Calculated properties

Within PBEsol, CaCdAsI (Pmm2) (on the lattice of CaMgAsI) (remark: doubtful) is found to have a hole mass (harmonic mean over directions) of 1.695 m_e.
CdZn4Te5 (I-4m2) (+1% biaxial strain in the (001) plane) was studied in PBE, where its energy relative to the unstrained cell equals 0.912 meV/atom and its mean in-plane stress, positive in tension equals 0.537 GPa.
Bi₃LaO₈ (Cm) (+3% biaxial strain in the (100) plane) was studied in PBEsol, where its mean electron mass equals 1.70 electron masses.
Within r²SCAN, BaWO4 (I41/a) (at 6 GPa) is found to have a volume of 15.5 Å³ per atom.
AuPdSn₈ (C222) (-3% biaxial strain in the (100) plane) was studied in PET-OMAD-S (machine-learned potential), where its energy relative to the unstrained cell equals 12.51 meV/atom and its mean in-plane stress, positive in tension equals -2.957 GPa.
Within RPBE, ZrWO5 (I4mm) (remark: doubtful) is found to have a mean electron mass of 0.46 electron masses.
Within SevenNet-l3i5 (machine-learned potential), AgAs₄Co (P2₁/c) is found to have an energy of formation of -0.08 eV per atom.
Bi₂Te₃ (R-3m) was studied in PBE+D3(BJ), where its volume equals 33.4 Å³ per atom. In experiments on it, the volume is 33.95 Å³/atom (diffraction).
Within revPBE, rhombohedral LiMnO₂ (remark: not the ground state) is found to have a net moment of 1.00 μB per atom.
AlLiNbO₆Sb (Pm) was studied in PBEsol, where its volume equals 11.9 Å³ per atom.
Within GFN1-xTB (tight binding), MoSSe (P-3m1) (remark: doubtful: it relaxed to a cell whose proportions differ from the given one's by over 8%) is found to have a volume of 19.0 Å³ per atom.
TeY (P-6m2) (on the lattice of ZrTe) was studied in PBE, where its mean distance to the nearest neighbour equals 2.930 Å and its mean distance from the Y site to its 6 nearest neighbours equals 2.930 Å.
Ge5Si7 (P3m1) was studied in vdW-DF-cx (remark: doubtful: it includes the strain energy of another functional's geometry), where its energy of formation equals 0.04 eV per atom.
Within rVV10, WMo3S8 (P-6m2) (-1.6% biaxial strain in the (0001) plane) is found to have a lowest optical phonon at the zone centre (negative if imaginary) of 18.85 cm⁻¹.
BGaP₂ (P3m1) (+1% uniaxial strain along [0001]) was studied in PBE (remark: without LO-TO splitting), where its top optical phonon equals 683 cm⁻¹.
Within rSCAN, O₆S₂TiZr₃ (Pm) (remark: doubtful) is found to have a hole mass (harmonic mean over directions) of 0.913 m_e.